formula  symmetry  system  theory  remark  result  experimental value
BaCdF4  R-3m  -  GGA-PBEsol  -  bulk modulus 79 GPa  -
orthorhombic ordered Mg0.5Zn0.5O  Pmn2_1, no. 31  +2% biaxial strain in the (001) plane  SCAN  -  conduction-band effective mass 0.29 m_e  -
nitratine (NaNO3)  R-3c  -0.75% biaxial strain in the (0001) plane  GGA-PBEsol  -  lowest zone-center optical phonon frequency (negative if imaginary) 65.31 1/cm; direction-averaged optical dielectric constant 2.285; long-wavelength refractive index n∞ averaged over polarisation directions 1.512; Δn (ne − no) -0.231  unstrained NaNO3 (nitratine, R-3c): refractive index 1.5 (at 589 nm, mean refractive index); unstrained NaNO3 (soda-niter, R-3c): size of the birefringence 0.251 (single crystal, at 589 nm)
wurtzite GaN  P63mc  +0.75% biaxial strain in the (0001) plane  PET-OMat-S+D3(BJ) (machine-learned potential)  -  V/N 11.7 Å^3/atom  unstrained GaN (P63mc): volume 11.52 Å³/atom (diffraction)
monoclinic Mn2Cr2Ta2O9  C2/c, no. 15  -  PBE+U  -  magnetic moment 1.20 μB/atom  -
monoclinic ordered Ga0.125Al0.875N  Cm, no. 8  -  GGA-PBEsol  -  V/N 10.6 Å^3/atom  -
Mg5S3Se2  R3m  -  r²SCAN  doubtful: it includes the strain energy of another functional's geometry  ΔEf -1.57 eV per atom  -
orthorhombic ordered Mg0.2Cd0.2Hg0.6Te  Imm2, no. 44  -  r²SCAN  -  lowest zone-center optical phonon frequency (negative if imaginary) 18.00 1/cm  -
orthorhombic HfSi2O6  C222, no. 21  -  PBE0@PBE  -  calculated direct band gap 7.704 eV  -
orthorhombic ScTaO4  Cmc2_1, no. 36  -  GGA-PBEsol  -  V/N 12.6 Å^3/atom  -
tetragonal Cs2TiBrI5  I4mm, no. 107  -  HSEsol  -  calculated direct band gap 1.624 eV  -
monoclinic GeCSi6  Cm, no. 8  -1.2% biaxial strain in the (100) plane  optB88-vdW  -  V/N 18.6 Å^3/atom  -
orthorhombic PdNi2  Immm, no. 71  -  GGA-PBE  -  magnetic moment 0.58 μB/atom  -
monoclinic Ge2Bi2Te5  Cm, no. 8  +2.25% uniaxial strain along [100]  HSE06@PBE  -  calculated energy gap 0.47 eV  -
β-MnO2  P42/mnm  -1.2% biaxial strain in the (001) plane  GGA-PBEsol  -  V/N 8.9 Å^3/atom  unstrained MnO2 (P42/mnm): volume 9.30 Å³/atom (diffraction)
cubic ordered ZnTe0.75Se0.25  P-43m, no. 215  -  PET-OMat-S+D3(BJ) (machine-learned potential)  -  V/N 26.8 Å^3/atom  -
WC-type MoN  P-6m2  -  LDA  -  near-Fermi-level density of states (DOS, window half-width ≈ 0.2 eV) 0.523 states/eV per atom; mean Fermi velocity ⟨vF⟩ 6.467 10⁵ m/s  -
fluorite CdF2  Fm-3m  at 8 GPa  r²SCAN  -  lattice parameter a 5.296 Å; density 6.725 g/cc; mean nearest-neighbour distance 2.293 Å; smallest first-neighbour distance of cadmium 2.293 Å; distance from Cd to its farthest first-shell neighbor 2.293 Å; relative volume change -5.851 %  CdF2 (CaF2 type, Fm-3m) at ambient pressure: a = 5.41 Å, density 6.351 g/cm³ (powder, 303 K, X-ray diffraction)
hexagonal ordered AlSe0.5S0.5  P-6m2, no. 187  +1.5% biaxial strain in the (0001) plane  r2SCAN+D4  -  calculated energy gap 1.51 eV  -
rhombohedral Sb2Se2Te  R3m, no. 160  +2% biaxial strain in the (0001) plane, other dimensions held  PBE+D3(BJ)  -  mean nearest-neighbour distance 2.933 Å; smallest first-neighbour distance of tellurium 2.989 Å; distance from Te to its farthest first-shell neighbor 2.989 Å  -
monoclinic ordered Na0.5Li0.5MnS2  Pm, no. 6  -3% biaxial strain in the (001) plane  GGA-PBE  -  V/N 21.0 Å^3/atom  -
tetragonal ordered SrHf0.5Ti0.5O3  I4/m, no. 87  -  GGA-PBE  -  ΔEf -3.27 eV per atom  -
tetragonal LaIrGe  I4_1md, no. 109  on the lattice of LaAlGe  GGA-PBEsol  -  bulk modulus 99 GPa  -
hexagonal SrCuN  P6_3/mmc, no. 194  -  vdW-DF2  -  lowest zone-center optical phonon frequency (negative if imaginary) 81.53 1/cm  -